MgTiIrGa (F-43m, No. 216), +2% uniaxial deformation along [111] by HSE06 hybrid DFT → computed direct band gap 1.699 eV, E(ε) − E(0) 4.777 meV per atom, uniaxial stress σ (positive in tension) 5.128 GPa
Gd<sub>2</sub>Ru<sub>3</sub>Pt (R-3m, No. 166) by r2SCAN meta-GGA (remark: doubtful) → lowest optical phonon frequency at Γ (imaginary shown as negative) 90.52 1/cm
In<sub>2</sub>GaN<sub>3</sub> (P-3m1, No. 164), +1.5% uniaxial deformation along [0001] by DFT (PBEsol) → E(ε) − E(0) 2.697 meV per atom, uniaxial stress σ (positive in tension) 5.208 GPa
PdAg (Pmmn, No. 59) by r2SCAN meta-GGA (remark: without LO-TO splitting) → maximum zone-center phonon frequency (no LO-TO splitting) 193 1/cm
hexagonal CsVCl<sub>3</sub> (P6<sub>3</sub>/mmc, No. 194) by MACE-MPA-0 (machine-learned potential) (remark: not the ground state) → volume per atom 28 Å3/atom; vs experimental value: volume = 27.28 Å³/atom (diffraction)
Y<sub>3</sub>FeSb (Pm-3m, No. 221) by HSEsol → computed E<sub>g</sub> 0.0 eV
BaSrNb<sub>2</sub>O<sub>6</sub> (Fm-3m, No. 225) by DFT-LDA (remark: doubtful: the cell and its end members may not have kept one structure) → mixing energy relative to BaNbO<sub>3</sub> and SrNbO<sub>3</sub> in the Pm-3m structure 2.766 meV per atom
ordered TaSi<sub>0.5</sub>Ge<sub>1.5</sub> (C2, No. 5) by HSE06 hybrid DFT (remark: doubtful: it includes the strain energy of another functional's geometry) → E<sub>form</sub> -0.3 eV per atom
As<sub>2</sub>Se<sub>3</sub> (C2/m, No. 12), -1.5% uniaxial deformation along [010] by rVV10 → E(ε) − E(0) 1.414 meV per atom, uniaxial stress σ (positive in tension) -1.222 GPa
BeZnCd4S6 (Cm) by DFT (PBEsol) → computed E<sub>g</sub> 1.6 eV
Sc<sub>5</sub>AlN<sub>6</sub> (P2/m, No. 10) by optPBE-vdW → computed E<sub>g</sub> 0.3 eV
Ba<sub>2</sub>LaNbO<sub>6</sub> (R-3, No. 148) by GAM → relative permittivity ε<sub>r</sub> (electronic contribution, averaged over directions) 4.809, orientationally averaged refractive index in the long-wavelength limit 2.193, birefringence (n<sub>e</sub> − n<sub>o</sub>) -0.024
La<sub>2</sub>Ga<sub>3</sub>C (Imm2, No. 44) by HSE06 hybrid DFT → near-Fermi-level density of states (DOS, window half-width ≈ 0.2 eV) 0.351 states/eV per atom
LaAg<sub>4</sub>In (F-43m, No. 216) by r2SCAN meta-GGA → a 7.976 angstrom, calculated density 8.969 g/cm³, average nearest-neighbor distance 2.976 angstrom, average distance d<sub>avg</sub> from Ag to the 6 nearest atoms 2.820 angstrom
Mg<sub>4</sub>Co (I4/m, No. 87) by r2SCAN meta-GGA → near-Fermi-level density of states (DOS, window half-width ≈ 0.2 eV) 0.312 states/eV per atom
RhCo7 (Fm-3m), on the lattice of RhCu7 by r2SCAN meta-GGA → magnetic moment per atom 1.8 μB/atom
V<sub>3</sub>Ta<sub>2</sub>MoC<sub>6</sub> (P4mm, No. 99) by OFR2 → E<sub>form</sub> -0.5 eV per atom
ordered MgTe<sub>0.25</sub>Se<sub>0.75</sub> (Pm-3m, No. 221), (111) in-plane biaxial strain of +1% by HISS (remark: without LO-TO splitting) → maximum zone-center phonon frequency (no LO-TO splitting) 263 1/cm
Al<sub>3</sub>GaC<sub>2</sub>O<sub>2</sub> (Fmm2, No. 42), -1.6% uniaxial deformation along [010] by HSE06 hybrid DFT → volume per atom 11 Å3/atom
Y2S2Se (Immm) by EV93 → harmonic average of the effective mass of holes over crystal directions 0.771 m0
Al<sub>4</sub>BP<sub>5</sub> (R3m, No. 160) by DFT (PBEsol) → volume per atom 19 Å3/atom
Tl<sub>3</sub>SbSe<sub>3</sub> (R3m, No. 160) by DFT (PBEsol) → θ<sub>D</sub> from the mean sound velocity 114.8 K
MgCuZn<sub>3</sub>O<sub>5</sub> (Imm2, No. 44) by SevenNet-l3i5 (machine-learned potential) (remark: without LO-TO splitting) → maximum zone-center phonon frequency (no LO-TO splitting) 532 1/cm
Ta<sub>2</sub>Nb<sub>7</sub> (C2/m, No. 12), (100) in-plane biaxial strain of -2% by HSE06 hybrid DFT → volume per atom 18 Å3/atom